r²SCAN+U run on inverse spinel cobalt ferrite (Imma) finished: average volume per atom = 11 Å3/atom
DFT (r2SCAN) run on TiVC2 (R-3m) finished: average volume per atom = 9 Å3/atom
hybrid DFT (HSE06) run on CuHg2GaS4 (I-42m) finished: average volume per atom = 22 Å3/atom
DFT (r2SCAN) run on BiAlTeO6 (P312) finished: average volume per atom = 12 Å3/atom
DFT (r2SCAN) run on La3YO6 (Cm) finished: average volume per atom = 16 Å3/atom
DFT (r2SCAN) run on ordered Sr0.25Ca0.75O (Pm-3m) finished: average volume per atom = 15 Å3/atom
DFT (r2SCAN) run on barium orthovanadate (R-3m) finished: average volume per atom = 16 Å3/atom [experiment: volume 15.70 Å³/atom (diffraction)]
DFT (r2SCAN) run on Sc3Tl4 (R-3) finished: average volume per atom = 24 Å3/atom
DFT (r2SCAN) run on LaMgCu2 (P63/mmc) finished: average volume per atom = 21 Å3/atom
DFT (r2SCAN) run on LiYO2 (P4/nmm) finished: average volume per atom = 12 Å3/atom [experiment: LiYO2 (P21/c): volume 12.87 Å³/atom (diffraction)]
r²SCAN+rVV10 run on Ba5As2O2 (Ima2) finished: average volume per atom = 32 Å3/atom
r²SCAN+rVV10 run on ordered ZnSe0.8S0.2 (I-4) finished: average volume per atom = 22 Å3/atom
DFT (r2SCAN) run on CaScSb (P4/nmm) finished: average volume per atom = 27 Å3/atom
r²SCAN+rVV10 run on Al2SiS (I-42d) finished: average volume per atom = 22 Å3/atom
r²SCAN+rVV10 run on Pb3Ga4O12 (P-1) finished: average volume per atom = 11 Å3/atom
r²SCAN+U run on paraelectric lithium tantalate finished: average volume per atom = 11 Å3/atom [experiment: LiTaO3 (R3c): volume 10.56 Å³/atom (diffraction)]